| Formula | Symmetry | System | Method | Remark | Result | measured |
|---|---|---|---|---|---|---|
| Y3Sc2InN6 | Cmmm | - | LDA | doubtful: it includes the strain energy of another functional's geometry | ΔHf -1.97 eV atom⁻¹ | - |
| CaSn2O3 | Pnma | - | MS0 | - | me* 0.53 m₀ | - |
| ordered ScTe0.5S0.5 (11-20) | P6_3/mmc | t_film = 9.5 Å | r²SCAN+SOC | - | electronic DOS in a window of about ±0.4 eV centered on the Fermi energy 0.560 states/eV per atom | - |
| Ga2Se2Te | I41md | As substituting for Te, 1 in 6 | PET-OMat-S (machine-learned potential) | - | substitutional energy 1.23 eV | - |
| KZrTe2 | R3m | - | MACE-MPA-0 (machine-learned potential) | - | Hill-averaged shear modulus GH 16.45 GPa; VRH Young's modulus 42.00 GPa; second-order elastic constant C11 48.68 GPa; second-order elastic constant C12 18.87 GPa; second-order elastic constant C13 22.65 GPa; second-order elastic constant C33 58.01 GPa | - |
| Co3Pt4Ni2 | C2/m | - | PBEsol | - | lowest Γ-point phonon frequency excluding acoustic modes (imaginary reported as negative) 89.99 cm⁻¹ | - |
| TeO3 | R-3c | - | HSE06 | - | computed maximum gap around the Fermi energy 2.865 eV; computed energy of the lowest unoccupied state relative to the highest occupied state 2.865 eV | band gap = 3.25 eV (VF3-type rhombohedral (phase I, beta-TeO3), powder) |
| Hf2Nb2CN3 | P4/mmm | neutral point defect V_C, 32-atom simulation cell, with respect to the elemental phases | r²SCAN+rVV10+SOC | doubtful | formation enthalpy 0.53 eV | - |
| PdAgTl2Cl6 | Fm-3m | neutral point defect V_Ag, 40 atoms/cell | r²SCAN+SOC | doubtful | electronic DOS in a window of about ±0.4 eV centered on the Fermi energy 0.205 states/eV per atom | - |
| SnHg3Se4 | I-42m | - | PBEsol | - | ΔHf -0.19 eV atom⁻¹ | - |
| HfRhNiSn (110) | F-43m | t_film = 6.7 Å | r2SCAN | - | surface energy 1.47 J m⁻² | - |
| Sc4Zn3Si | R-3m | - | optB88-vdW | - | electronic DOS in a window of about ±0.4 eV centered on the Fermi energy 0.697 states/eV per atom | - |